Computed values

At the PBE level, a two-dimensional (2D) nanosheet of PbTiCl3I3 (P3, trigonal) (2 layers) (remark: doubtful) shows an ionization potential (IP) of 6.30 eV. According to PBEsol, a (11-20)-oriented surface of In2PAs (P3m1, trigonal) (6.3 Å film) has an ionization potential (IP) of 5.36 eV. At the LDA level, the (110) surface of Sr2SeS (P4/mmm) (6.2 Å film) shows an ionization potential (IP) of 4.40 eV. At the HSEsol level, a two-dimensional (2D) nanosheet of WSeTe (P6_3mc, hexagonal) (3 layers) (remark: doubtful) shows an ionization potential (IP) of 3.79 eV. At the optB88-vdW level, a (10-10)-oriented surface of alpha-disodium disulfide (4.4 Å film) shows an ionization potential (IP) of 3.50 eV. When SnS (Pnma) is measured, the ionisation energy is 4.71 eV (single crystal, 300 K, XPS). According to HSEsol, a (110)-oriented surface of alpha-stannous sulfide (5.7 Å film) has an ionization potential (IP) of 5.77 eV. Experiment gives the (110) surface of TiO2 (P42/mnm) an ionisation energy of 8.2 eV ((110) face). According to r2SCAN, a (110)-oriented surface of rutile titanium(IV) oxide (P4_2/mnm, tetragonal) (9.7 Å film) has an ionization potential (IP) of 7.78 eV. According to LDA, the (010) surface of YScInN3 (Imm2) (7.0 Å film) has an ionization potential (IP) of 4.00 eV. According to PBEsol, the (110) surface of rock-salt SrSe (Fm-3m) (11.0 Å film) has an ionization potential (IP) of 4.04 eV. At the HSE06 level, a two-dimensional (2D) nanosheet of manganic chloride (P3_212, trigonal) (1 layer) (remark: not the ground state) shows an ionization potential (IP) of 8.23 eV. At the PBE level, a (100)-oriented surface of hafnium zirconate (Cmmm, orthorhombic) (13.7 Å film) shows an ionization potential (IP) of 7.36 eV. At the LAK level, a (11-20)-oriented slab of ScAlN2 (about 8 Å thick ({110} on the underlying cubic axes), with In for the outermost Al) shows an ionization potential (IP) of 3.81 eV. At the HSE06@PBE level, a sheet of BiSb3S2Te4 shows an ionization potential (IP) of 5.18 eV. According to PBE+D3(BJ), a (100)-oriented surface of MgZn3S4 (Pmn2_1, orthorhombic) (7.7 Å film) has an ionization potential (IP) of 6.10 eV. At the PBE0@PBE level, the (11-20) surface of NaYF4 (R-3m) (7.9 Å film) shows an ionization potential (IP) of 9.92 eV. According to r2SCAN, a (010)-oriented slab of lanthanum yttriate (about 8 Å thick (on the ordered crystal's own axes)) has an ionization potential (IP) of 4.40 eV. According to PBE, a two-dimensional (2D) nanosheet of Sb3Ga3Se6Te2S (remark: doubtful) has an ionization potential (IP) of 4.51 eV. According to HSE06@PBE, a (110)-oriented surface of rock-salt rubidium hydride (Fm-3m, cubic) (12.6 Å film) has an ionization potential (IP) of 3.88 eV. According to r2SCAN, a (010)-oriented surface of thenardite-type disilver sulfate (8.5 Å film) has an ionization potential (IP) of 6.39 eV. According to PBEsol, a two-dimensional (2D) nanosheet of stannic sulfide has an ionization potential (IP) of 6.73 eV. According to LDA, a two-dimensional (2D) nanosheet of InGaSe2 (P6_3mc, hexagonal) (3 layers) (remark: doubtful) has an ionization potential (IP) of 5.82 eV. At the PBE+D3(BJ) level, a two-dimensional (2D) nanosheet of Hf3S5Te (R3, rhombohedral) (2 layers) (remark: doubtful) shows an ionization potential (IP) of 5.66 eV. According to revTPSS, a two-dimensional (2D) nanosheet of Mg4CaZnCl12 has an ionization potential (IP) of 8.15 eV. At the RPBE level, a (110)-oriented surface of GeSiO4 (I4_1md, tetragonal) (8.6 Å film) shows an ionization potential (IP) of 8.18 eV.